First-principles data

Task: estimate the LDA result for brunogeierite (GeFe2O4).
Answer: density of states within about 0.4 eV of the Fermi energy 0.487 states/eV per atom, electron spin polarization in an energy window around E_F -98.76 % and maximum local spin moment 3.584 Bohr magnetons
As measured, it has an ordered moment of 3 μB (for Fe, give or take 0.1, in a non-coplanar order with six propagation vectors, by neutron diffraction, on a single crystal).

Task: estimate the GGA-PBE result for hexagonal CsCoCl3 [P6_3/mmc] (remark: doubtful).
Answer: density of states within about 0.4 eV of the Fermi energy 0.545 states/eV per atom and electron spin polarization in an energy window around E_F -95.74 %

Q: What does revTPSS give for the neutral Al self-interstitial in trigonal In3Al3N4As2 [P3m1] (36-atom cell)?
A: The density of states within about 0.4 eV of the Fermi energy is 0.092 states/eV per atom.

Task: estimate the r²SCAN+rVV10 result for a neutral Si interstitial in CoPt3Si4 [Pm] (32-atom cell).
Answer: density of states within about 0.4 eV of the Fermi energy 0.260 states/eV per atom